ZnSiPAs (space group I212121), S substitutional on As (S_As), on 1 of 8 sublattice sites / optPBE-vdW / calculated widest gap near the Fermi level: 1.088 eV / calculated gap between filled and empty levels: 0.000 eV
Cd6ZnS7 (space group I-4m2) / DFT (LDA) / calculated widest gap near the Fermi level: 0.865 eV / calculated gap between filled and empty levels: 0.865 eV
CaV2O6 (space group C2/m), Se substituting for V, 1 in 6 / GW (G0W0@r²SCAN) (remark: doubtful) / calculated widest gap near the Fermi level: 1.889 eV
Sr2CaSbBr3 (space group P4/mmm), neutral antisite Ca on the Sr sublattice (Ca_Sr), 28-atom supercell / hybrid DFT (HSE06) / calculated widest gap near the Fermi level: 2.259 eV / calculated gap between filled and empty levels: 2.259 eV
Sb2Se2Te (space group R-3m), Hg substitutional on Sb (Hg_Sb), on 1 of 14 sublattice sites / HSE06+D3(BJ) / calculated widest gap near the Fermi level: 0.610 eV / calculated gap between filled and empty levels: 0.000 eV
theta-alumina (space group C2/m), Ge substitutional on Al (Ge_Al) (4-fold site), on 1 of 24 sublattice sites / LC-ωPBE (remark: doubtful) / calculated widest gap near the Fermi level: 7.082 eV [experiment: undoped Al2O3 (θ, C2/m): band gap 7.4 eV]
Na2H4AlO4Cl (space group P4/nmm), N substituting for O, 1 in 16 / HSEsol (remark: doubtful) / calculated widest gap near the Fermi level: 3.402 eV
spinel zinc gallate / HISS+SOC / calculated widest gap near the Fermi level: 5.453 eV / calculated gap between filled and empty levels: 5.453 eV
ZrSn3S7Se (space group Pm), neutral S vacancy (site 3 of 7), 36-atom cell / RS-DDH / calculated widest gap near the Fermi level: 1.282 eV / calculated gap between filled and empty levels: 1.282 eV
Cs2InCl5 (space group P4/mmm), Te substitutional on Cl (Te_Cl) (6-fold site), on 1 of 20 sublattice sites / DD-r²SCANH (remark: doubtful) / calculated widest gap near the Fermi level: 3.683 eV
Cr2TiO4 (space group C2/c), neutral antisite Ti on the Cr sublattice (Ti_Cr), 28-atom supercell / HISS / calculated widest gap near the Fermi level: 2.373 eV / calculated gap between filled and empty levels: 2.373 eV / net spin moment of the cell: 2 μB / largest spin moment on one atom: 3.216 μB
BeZnSeTe (space group R3m) / DFT (LDA) / calculated widest gap near the Fermi level: 1.232 eV / calculated gap between filled and empty levels: 1.232 eV
lanthanum stannate (La2Sn2O7) (space group Fd-3m), H substitutional on O (H_O) (next to 4 La), on 1 of 28 sublattice sites / r²SCAN+D3(BJ)-ATM (remark: doubtful: the moment doesn't fit the electron count, so bands are partly filled on this k-mesh) / calculated widest gap near the Fermi level: 3.575 eV / calculated gap between filled and empty levels: 0.000 eV [experiment: undoped La2Sn2O7 (pyrochlore, Fd-3m): band gap 4.5 eV]
In5Ga3Se8 (space group Pm), S substitutional on Se (S_Se) (site 8 of 8), x_S = 12.5% / r²SCAN+D4 / calculated widest gap near the Fermi level: 0.945 eV / calculated gap between filled and empty levels: 0.945 eV
MgCdSn4O6 (space group Cm), neutral Sn vacancy (V_Sn) (site 4 of 4), 36-atom supercell / DD-PBE0 (remark: doubtful) / calculated widest gap near the Fermi level: 1.508 eV
Zn3V2O8 (space group Cmce), Re substituting for Zn (site 2 of 2), 1 in 6 / PBEsol0 (remark: doubtful) / calculated widest gap near the Fermi level: 1.819 eV / calculated gap between filled and empty levels: 1.819 eV / net spin moment of the cell: 1 μB / largest spin moment on one atom: 2.249 μB [experiment: undoped Zn3V2O8 (Cmce): band gap 2.96 eV (powder, UV-vis absorption edge with integrating sphere)]
hexagonal perovskite Ba5Nb4O15, Ga substitutional on Nb (Ga_Nb) (3-fold site), on 1 of 4 sublattice sites / hybrid DFT (HSE06) (remark: doubtful) / calculated widest gap near the Fermi level: 1.429 eV [experiment: undoped Ba5Nb4O15 (P-3m1): band gap 3.59 eV (powder, UV-vis diffuse reflectance)]
GaAlO3 (space group Cm), neutral Al vacancy (V_Al) (site 3 of 3), 30-atom supercell / hybrid DFT (HSE06) / calculated widest gap near the Fermi level: 2.660 eV / calculated gap between filled and empty levels: 1.260 eV / net spin moment of the cell: 3 μB / largest spin moment on one atom: 0.714 μB [experiment: GaAlO3 (alloy, R-3c): band gap 6.45 eV (film, XPS energy-loss onset)]
InGaSe2 (space group P3m1) / r²SCAN+D3(BJ) / calculated widest gap near the Fermi level: 0.893 eV / calculated gap between filled and empty levels: 0.893 eV
gamma-tungsten trioxide, Sn substitutional on W (Sn_W) (site 1 of 2), on 1 of 8 sublattice sites / hybrid DFT (HSE06) (remark: doubtful: a hybrid seldom loses a moment, so this one has probably kept a false state from its start) / calculated widest gap near the Fermi level: 2.217 eV / calculated gap between filled and empty levels: 0.000 eV / net spin moment of the cell: 0.001 μB / largest spin moment on one atom: 0.105 μB [experiment: WO3 (P21/c): band gap 2.7 eV (n-type)]
CdZn3S2Te2 (space group P-4m2) / HISS / calculated widest gap near the Fermi level: 2.248 eV / calculated gap between filled and empty levels: 2.248 eV
Zn5S3Te2 (space group Cm), neutral Te vacancy (V_Te) (site 2 of 2), 30-atom supercell / hybrid DFT (HSE06) / calculated widest gap near the Fermi level: 1.652 eV / calculated gap between filled and empty levels: 1.652 eV
Rb2NaCrCl6 (space group Fm-3m), V substituting for Cr, 1 in 4 / B3LYP (remark: doubtful) / calculated widest gap near the Fermi level: 2.937 eV
orthorhombic calcium fluoride / hybrid DFT (HSE06) / calculated widest gap near the Fermi level: 10.02 eV / calculated gap between filled and empty levels: 10.02 eV [experiment: CaF2 (Fm-3m): band gap 12.0 eV (298 K)]